Computed values

GFN1-xTB (tight binding) run on HfO8Ti3 [Cm, monoclinic], biaxial ε_∥ = -1.2%, (010) plane finished: volume = 11.1 Å³ per atom
PET-OMAD-S (machine-learned potential) run on Ag3In3SbSn [Pmm2, orthorhombic] finished: energy of formation = 0.07 eV per atom
PBE0 run on AlN4Sc3 [I4/mmm, tetragonal] finished: theoretical smallest direct gap = 2.066 eV
PBEsol run on GaS, ultrathin sheet (remark: without LO-TO splitting) finished: top optical phonon = 360 cm⁻¹
r²SCAN run on Cr11O17Rb [R3m, rhombohedral] finished: largest spin moment on one atom = 3.500 μB
PBE run on In2AgSn [P4/mmm], on the lattice of In2CuSn finished: theoretical band gap = 0.00 eV
PBE run on WMoO6 [C2/m] finished: density = 5.646 g/cm³, mean distance to the nearest neighbour = 1.910 Å, lattice constant a = 9.308 Å, lattice constant b = 5.413 Å, lattice constant c = 5.373 Å, β of the conventional cell = 125.3 °
PBE run on AlB3N2As2 [P3m1], at 1 GPa finished: density = 4.289 g/cm³, mean distance to the nearest neighbour = 1.794 Å, mean distance from the As site to its first shell of neighbours = 2.192 Å
PET-OMat-S (machine-learned potential) run on rutile O2Sn, under uniaxial strain of -1% in the [001] direction finished: volume = 12.6 Å³ per atom [measured: unstrained O2Sn (P42/mnm): volume 11.91 Å³/atom (diffraction)]
PBEsol run on Cd4S4SeZn [Cm, monoclinic], under uniaxial strain of +2.4% in the [010] direction finished: energy relative to the unstrained cell = 2.178 meV/atom, uniaxial stress, positive in tension = 1.271 GPa
PBE run on AsNbSe4, ultrathin sheet (remark: doubtful) finished: work function = 5.24 eV
GW (G0W0@LDA) run on tetragonal O3PbTi finished: theoretical smallest direct gap = 3.751 eV
PBE run on RbSrLaTeO6 [F-43m] (remark: doubtful) finished: volume = 16.1 Å³ per atom
r²SCAN run on BaO6Pb2Sr [P4mm, tetragonal] finished: density = 7.833 g/cm³, mean distance to the nearest neighbour = 2.277 Å, lattice constant a = 4.267 Å, lattice constant c = 8.564 Å, mean distance from the Pb site to its 6 nearest neighbours = 2.138 Å
rSCAN run on HfN4Zr3 [P-6m2, hexagonal] finished: density of states within about 0.4 eV of the Fermi level = 0.258 states/eV per atom
PBE run on CoNa3O3 [I-43m, cubic], under uniaxial strain of -0.75% in the [001] direction finished: largest spin moment on one atom = 2.669 μB, energy relative to the unstrained cell = 0.182 meV/atom, uniaxial stress, positive in tension = -0.383 GPa
PBEsol run on Ca4HfN4 [P-1, triclinic], biaxial ε_∥ = +2%, (100) plane finished: hole mass (harmonic mean over directions) = 2.392 m_e, energy relative to the unstrained cell = 6.564 meV/atom, mean in-plane stress, positive in tension = 3.253 GPa
PET-OMAD-S (machine-learned potential) run on HfN3RuTi [P3m1, trigonal] finished: lowest optical phonon at the zone centre (negative if imaginary) = 115.1 cm⁻¹
LDA run on GaGeSbSe4 [I-4m2, tetragonal], at p = 3 GPa finished: density of states within about 0.2 eV of the Fermi level = 0.299 states/eV per atom
rev-vdW-DF2 run on rhombohedral Br3Cr, biaxial ε_∥ = -0.5%, (0001) plane (remark: doubtful) finished: mean electron mass = 1.78 electron masses
PBE+D4 run on Ba3Cs2Sr3 [R3m, rhombohedral], under uniaxial strain of -1% in the [0001] direction finished: density of states within about 0.2 eV of the Fermi level = 1.651 states/eV per atom
PBEsol run on TaWTe4, sheet, +3% biaxial strain in its plane finished: work function = 4.96 eV
r²SCAN run on BaHfO9Si3 [P-6c2, hexagonal] finished: lattice constant a = 6.763 Å, lattice constant c = 10.01 Å, density = 4.556 g/cm³, mean distance to the nearest neighbour = 1.733 Å, shortest distance from Ba to its first shell of neighbours = 2.778 Å, longest distance from Ba to its first shell of neighbours = 2.778 Å [measured: a = 6.773, c = 10.005 Å (diffraction)]
PET-OMat-S (machine-learned potential) run on AuCuSn2 [P-3m1, trigonal], uniaxially strained by +3.6% along [0001], zero transverse strain finished: energy relative to the unstrained cell = 10.43 meV/atom, uniaxial stress, positive in tension = 4.025 GPa